GeSi15 in Amm2, #38, biaxially strained by -2.4% in the (010) plane, cell otherwise fixed
functional: Tersoff (force field)
energy relative to the unstrained cell: 17.59 meV/atom
mean in-plane stress, positive in tension: -6.152 GPa

hexagonal La2O3 in P-3m1, #164, uniaxial strain ∥ [0001]: -1%
functional: PBE+D3(BJ)
calculated band gap: 3.83 eV
expt.: unstrained La2O3 (P-3m1): band gap 5.5 eV (optical edge)